* FeSi-type ruthenium monosilicide, +0.75% biaxial strain in the (111) plane: HSE06 calculated band gap 0.74 eV; vs expt.: unstrained RuSi (P213): band gap = 0.31 eV (activated resistivity)
* trigonal Se (P3221): PBEsol+SOC atomic volume 24.1 Å³ per atom; vs expt.: volume = 27.10 Å³/atom (diffraction)
* UO2Cl2 (R-3m): SevenNet-l3i5+D3(BJ) (machine-learned potential) (remark: without LO-TO splitting) ω_max(Γ) 954 cm-1
* Y6WS12 (R-3), -1.6% biaxial strain in the (0001) plane: HSE06 atomic volume 22.8 Å³ per atom
* SrSbAsO6 (P312): r2SCAN median optical transition energy E_med 10.65 eV
* La4Zn4InGa3 (Pm): HISS calculated band gap 0.00 eV
* HgCdSSe (P3m1): PET-OMat-S (machine-learned potential) ΔHf -0.37 eV/atom
* ScAlTa2O8 (P2): HSE06+BSE EB of the lowest-lying direct exciton 0.693 eV, energy of the first bright exciton 4.852 eV, R at 589 nm 14.66 %, optical constant n at 589 nm 2.241
* CS2 (Pa-3): r2SCAN+rVV10 atomic volume 25.8 Å³ per atom
* CrMoB2 (Amm2): mBEEF ΔHf -0.33 eV/atom
* Mg4TiSnO8 (P-1): rigid-ion Morse (force field) (remark: without LO-TO splitting) ω_max(Γ) 803 cm-1
* TlAu2BiCl6 (R-3): r2SCAN (remark: doubtful) c 19.71 Å, mean distance between the gold site and the 3 closest atoms 2.453 Å
* Na5HCl4 (I4/mmm): PET-MAD-S 1.6 (machine-learned potential) (remark: without LO-TO splitting) ω_max(Γ) 709 cm-1
* Cu4Hf2Se5S (Pm): HSE06 calculated smallest direct gap 1.266 eV, median optical transition energy E_med 4.273 eV
* CuZrP2 (P4/nmm), at 6 GPa: r2SCAN calculated band gap 0.00 eV
* Pb5SnSe6 (C2/m): PBEsol ΔHf -0.51 eV/atom
* Ca2ZnSn (Fm-3m), on the lattice of Ca2HgSn: LDA (remark: doubtful: so small a gap may close between the k-points) strong-absorption onset (α = 10 μm⁻¹) 0.237 eV, R at 589 nm 55.14 %, optical constant n at 589 nm 2.876, optical constant k at λ = 589 nm 3.259, optical constant n at 193 nm 0.827, optical constant k at λ = 193 nm 1.440
* LaSeH (P-6m2), on the lattice of LuSeH: PBEsol median optical transition energy E_med 5.214 eV
* Hg3SeTe2 (I-4m2): LDA atomic volume 31.7 Å³ per atom
* TiNbGe2Si2 (C2): r2SCAN shortest Ti–neighbor distance in the first coordination shell 2.608 Å, distance from titanium to the furthest atom in its first coordination sphere 3.314 Å
* Sn2O (P42/mnm): PET-MAD-S 1.6 (machine-learned potential) atomic volume 21.3 Å³ per atom
* Mg4Sn3GeAs8 (P1): r2SCAN harmonic mean of the directional hole effective masses 0.248 m0
* Ti5Ge3C (P63/mcm): r2SCAN electronic density of states near the Fermi level (within about 0.4 eV) 0.568 states/eV per atom
* IrCo2AgAl4 (C2/m), C2/m order: HISS (remark: doubtful: it includes the strain energy of another functional's geometry) configurational energy (R-3m ordering taken as zero) -29.95 meV per atom
* InGaB2N4 (P3m1): PBEsol harmonic mean of the directional hole effective masses 0.519 m0, Hill-averaged shear modulus GH 67.73 GPa, Hill-averaged Young's modulus 183.9 GPa, elastic stiffness coefficient c11 262.9 GPa, elastic stiffness coefficient c12 200.0 GPa
* Pb3SnSe3Te (Amm2), -3% biaxial strain in the (001) plane: SCAN (remark: doubtful: this method may have relaxed the cell to another structure than the given one) R at 589 nm 58.49 %, optical constant n at 589 nm 5.910, optical constant k at λ = 589 nm 3.034, optical constant n at 193 nm 0.929, optical constant k at λ = 193 nm 1.548
* MgSc2SiO6 (R-3): MACE-MPA-0 (machine-learned potential) lowest ω_opt(Γ) (< 0 if imaginary) 222.4 cm-1
* GdCr4C4 (I4/m): r2SCAN (remark: doubtful) atomic volume 11.0 Å³ per atom
* MgTaCo6 (P4/mmm): HSE06 (remark: doubtful: the run may have ended in a false, metastable or unconverged electronic or spin state) lowest ω_opt(Γ) (< 0 if imaginary) -464.2 cm-1
* Ca2AsI (P3m1), +1.12% shear strain between [0001] and [1-100]: GW (G0W0@PBE) calculated smallest direct gap 2.967 eV
* ZrPd8 (I4/mmm): r2SCAN density 11.28 g/cc, mean nearest-neighbour distance 2.786 Å, unit-cell edge length a 8.371 Å, c 3.960 Å, mean distance between the zirconium site and the 12 closest atoms 2.791 Å
* GaBN2 (P-6m2): r2SCAN+rVV10 calculated band gap 0.00 eV